Simulation summary

Calculations on Pt2PdSrO6 (No. 65) with GGA-PBEsol (remark: without LO-TO splitting) yield a highest optical phonon frequency at Γ of 659 cm⁻¹. Calculations on ZnSrLiF6 (No. 149) with WC (remark: without LO-TO splitting) yield a highest optical phonon frequency at Γ of 439 cm⁻¹. With PET-MAD-S 1.6 (machine-learned potential), we obtain for rock-salt TiC (Fm-3m) (+1% uniaxial strain along [111]) (remark: without LO-TO splitting) a highest optical phonon frequency at Γ of 465 cm⁻¹. With HSE06+D3(BJ), we obtain for 1T-PdSe2 (remark: without LO-TO splitting) a highest optical phonon frequency at Γ of 251 cm⁻¹. When PdSe2 (orthorhombic puckered pentagonal layered, Pbca) is measured, the highest zone-centre phonon is 271.5 cm⁻¹ (300 K, Raman). With PET-OMat-S (machine-learned potential), we obtain for Sn2GeSi5 (No. 160) (remark: without LO-TO splitting) a highest optical phonon frequency at Γ of 454 cm⁻¹. Calculations on TiHg2Se2S2 (No. 42) with GGA-PBEsol (remark: without LO-TO splitting) yield a highest optical phonon frequency at Γ of 407 cm⁻¹. With r²SCAN, we obtain for Ba2LuAgO4 (P4/mmm) (on the lattice of Ba2ScAgO4) (remark: without LO-TO splitting) a highest optical phonon frequency at Γ of 709 cm⁻¹. With r²SCAN, we obtain for Zn4SSe3 (No. 8) (-1.5% (001) biaxial strain, out-of-plane dimension fixed) (remark: without LO-TO splitting) a highest optical phonon frequency at Γ of 316 cm⁻¹. With GGA-PBEsol, we obtain for tetragonal GeO2 (+1.8% shear, axes [001] and [100]) (remark: without LO-TO splitting) a highest optical phonon frequency at Γ of 817 cm⁻¹. In experiments on unstrained GeO2 (rutile, P42/mnm), the highest zone-centre phonon is 870 cm⁻¹ (single crystal, nonpolarized backscattering Raman). Calculations on rock-salt CdO (-0.8% biaxial strain parallel to (001)) with r²SCAN (remark: without LO-TO splitting) yield a highest optical phonon frequency at Γ of 285 cm⁻¹. As measured, unstrained CdO (rocksalt, Fm-3m) has a highest zone-centre phonon of 262 cm⁻¹ (infrared measurements). Calculations on NbCsO3 (No. 99) with GGA-PBEsol (remark: without LO-TO splitting) yield a highest optical phonon frequency at Γ of 852 cm⁻¹. Calculations on Y2AgSn (Fm-3m) with r²SCAN (remark: without LO-TO splitting) yield a highest optical phonon frequency at Γ of 153 cm⁻¹. Calculations on RhTeS2 (No. 12) with PET-OMat-S (machine-learned potential) (remark: without LO-TO splitting) yield a highest optical phonon frequency at Γ of 341 cm⁻¹. Calculations on CuAuAg2 (No. 123) with GGA-PBEsol (remark: without LO-TO splitting) yield a highest optical phonon frequency at Γ of 202 cm⁻¹. With PET-OMat-S (machine-learned potential), we obtain for Bi2ZrCa (No. 166) (remark: without LO-TO splitting) a highest optical phonon frequency at Γ of 172 cm⁻¹. With PET-OMat-S (machine-learned potential), we obtain for NbTa2CN2 (No. 6) (+4.5% shear, axes [100] and [010]) (remark: without LO-TO splitting) a highest optical phonon frequency at Γ of 712 cm⁻¹. With r²SCAN, we obtain for SnZnCu2S3Se (No. 1) (uniaxial [010] strain of -1%) (remark: without LO-TO splitting) a highest optical phonon frequency at Γ of 334 cm⁻¹. Calculations on Ag2KCsO4 (No. 5) (-3% (001) biaxial strain, out-of-plane dimension fixed) with r²SCAN+D3(BJ) (remark: without LO-TO splitting) yield a highest optical phonon frequency at Γ of 605 cm⁻¹. Calculations on Nb4GePN2 (No. 187) with GGA-PBEsol (remark: without LO-TO splitting) yield a highest optical phonon frequency at Γ of 529 cm⁻¹. With r²SCAN, we obtain for WGe2 (No. 139) (uniaxial [110] strain of -1%) (remark: without LO-TO splitting) a highest optical phonon frequency at Γ of 271 cm⁻¹. Calculations on ZnBeTe2 (No. 31) ([001] axis strained by +2.4%, remaining dimensions unchanged) with GGA-PBEsol (remark: without LO-TO splitting) yield a highest optical phonon frequency at Γ of 475 cm⁻¹. With rVV10, we obtain for AuZrCl6 (No. 2) (-2% biaxial strain parallel to (010)) (remark: without LO-TO splitting) a highest optical phonon frequency at Γ of 332 cm⁻¹. Calculations on HgCdO2 (No. 194) with r²SCAN+D3(BJ)-ATM (remark: without LO-TO splitting) yield a highest optical phonon frequency at Γ of 729 cm⁻¹. With GGA-PBEsol, we obtain for Ti2HfC (No. 65) (remark: without LO-TO splitting) a highest optical phonon frequency at Γ of 656 cm⁻¹. Calculations on RuCu2Al (Pmmm) with GGA-PBEsol (remark: without LO-TO splitting) yield a highest optical phonon frequency at Γ of 375 cm⁻¹. Calculations on RbTlBa2Br6 (R3) (on the lattice of KTlBa2Br6) with r²SCAN (remark: without LO-TO splitting) yield a highest optical phonon frequency at Γ of 135 cm⁻¹. With r²SCAN, we obtain for SrClBr (No. 166) (remark: without LO-TO splitting) a highest optical phonon frequency at Γ of 176 cm⁻¹. With LDA, we obtain for Pb2Sn3Si3 (No. 38) (3 GPa) (remark: without LO-TO splitting) a highest optical phonon frequency at Γ of 428 cm⁻¹. With r²SCAN, we obtain for Ga2InAlS4Se2 (No. 1) ([010] axis strained by +2.4%, remaining dimensions unchanged) (remark: without LO-TO splitting) a highest optical phonon frequency at Γ of 427 cm⁻¹. With MACE-MPA-0 (machine-learned potential), we obtain for NiPtCoMn (No. 47) (+1.5% biaxial strain parallel to (001)) (remark: without LO-TO splitting) a highest optical phonon frequency at Γ of 245 cm⁻¹. With GGA-PBEsol, we obtain for Ta4W3 (P6/mmm) (remark: doubtful: two programs disagree under PBEsol; without LO-TO splitting) a highest optical phonon frequency at Γ of 268 cm⁻¹. Calculations on BiIrTi (No. 216) (2 GPa) with GGA-PBEsol (remark: without LO-TO splitting) yield a highest optical phonon frequency at Γ of 207 cm⁻¹.